compound  space group  system  theory  remark  result  experiment
RbCaBr2I  Pmma  +1.2% uniaxial strain along [001]  DFT (LDA)  doubtful  hole mass (harmonic mean over directions) 1.025 m_e  -
Cd₂SeTe  P4/mmm  at 1.5 GPa  DFT (PBEsol)  -  bulk modulus 70 GPa  -
BaSrTi2O6  Fm-3m  +0.5% biaxial strain in the (110) plane  rigid-ion Morse (force field)  -  energy relative to the unstrained cell 0.670 meV/atom; mean in-plane stress, positive in tension 1.713 GPa  -
Al₃Co  Pm3̄m  -2.4% uniaxial strain parallel to [111]  SevenNet-l3i5 (machine-learned potential)  without LO-TO splitting  highest zone-center phonon frequency 434 cm-1  -
AlCuRuNi  F4̄3m  -  MACE-MPA-0 (machine-learned potential)  -  lowest optical phonon at the zone centre (negative if imaginary) 141.7 cm⁻¹  -
WC  Fm3̄m  (110) in-plane biaxial strain of -1%  DFT (LDA)  -  density of states within about 0.2 eV of the Fermi level 0.516 states/eV per atom  -
GaInScN₃  Imm2  (001) in-plane biaxial strain of +1.2%  DFT (PBEsol)  -  static dielectric constant 12.6  -
WCuSr₂O₆  Fm3̄m  -  DFT (PBEsol)  -  volume 12.3 Å³/atom  WCuSr2O6 (I4/m): volume = 12.32 Å³/atom (diffraction)
hexagonal LiIO₃  -  +3% strain along [0001], no Poisson relaxation  DFT (PBEsol)  -  computed smallest direct gap 3.593 eV  -
AlAuPCl  R3m  -  rev-vdW-DF2  -  density of states within about 0.2 eV of the Fermi level 0.255 states/eV per atom; mean Fermi velocity 4.481 10⁵ m/s  -
Cs2CuBiF6  Fm-3m  -  DFT (r2SCAN)  -  computed smallest direct gap 1.763 eV  -
Ni4GeSi3  Pm  +1.5% uniaxial strain along [100]  SevenNet-0 (machine-learned potential)  -  volume 12.6 Å³/atom  -